As2Ba3OZn (P4/mmm) by MS-B86bl → volume 34.2 Å³/atom
In3Ga4P4As3 (R3m), -1.5% biaxial strain in the (0001) plane by DFT (PBEsol) → volume 22.9 Å³/atom
Cd2GeP4Sn (Aem2) by PET-OMat-S+D3(BJ) (machine-learned potential) → volume 23.8 Å³/atom
InPt3 (I4/mmm) by DFT (r2SCAN) → volume 16.3 Å³/atom; vs experiment: InPt3 (Pm-3m): volume 15.86 Å³/atom (diffraction)
AgCuBi (I4/mmm), +2.4% uniaxial strain along [100] by DFT (PBEsol) → volume 19.6 Å³/atom
AuCo2Lu2Mg3Y (Amm2) by DFT (r2SCAN) → volume 19.9 Å³/atom
Ir3Si (Fm-3m) by DFT (PBEsol) → volume 14.0 Å³/atom
NaNbO6W (P-42_1m), +0.5% (001) biaxial strain by DFT (r2SCAN) → volume 12.5 Å³/atom
B2K4LiNaP4 (Cm) by DFT-LDA → volume 23.8 Å³/atom
Ge3S3SnTe (Amm2) by DFT (r2SCAN) → volume 24.1 Å³/atom
LaAu2CdGa2 (P-3m1) by DFT (r2SCAN) → volume 21.1 Å³/atom
Ba2HfGeO6 (P4/mmm) by DFT (r2SCAN) → volume 13.3 Å³/atom
As3B2Ga (P6_3mc) by PET-OMat-S (machine-learned potential) → volume 16.9 Å³/atom
C28H24N2O4S4 (P-1), at 3 gigapascals by r²SCAN+D3(BJ) → volume 8.8 Å³/atom; vs experiment: C28H24N2O4S4 (P-1) at ambient pressure: volume 10.78 Å³/atom (296 K, diffraction)
Sr9Cd4Bi9 (Pbam), +1% biaxial strain in the (010) plane by DFT (r2SCAN) → volume 35.6 Å³/atom
MoSe2 (C2/m) by rVV10 → volume 21.6 Å³/atom
ordered Cd0.25Hg0.75S (R3m) by DFT (PBEsol) → volume 25.3 Å³/atom
Au3Ba2GaIn4 (P-4m2), -1% (100) biaxial strain by DFT (PBEsol) → volume 25.3 Å³/atom
BiI6KMg (P312), +1% (0001) biaxial strain by r²SCAN+rVV10 → volume 42.8 Å³/atom
rock-salt OZn, -1.5% [001] uniaxial strain by LDA+U → volume 8.8 Å³/atom; vs experiment: unstrained OZn (P63mc): volume 11.80 Å³/atom (diffraction)
N2RuTaZr (R3m) by PET-OMat-S (machine-learned potential) → volume 12.5 Å³/atom
SrPb3Po4 (Pm-3m) by hybrid DFT (HSE06) → volume 37.5 Å³/atom
Ca2ZrTiO6 (P4/mmm) by SevenNet-0 (machine-learned potential) → volume 13.2 Å³/atom
In2AlSb3 (Imm2) by PET-OMat-S+D3(BJ) (machine-learned potential) → volume 32.9 Å³/atom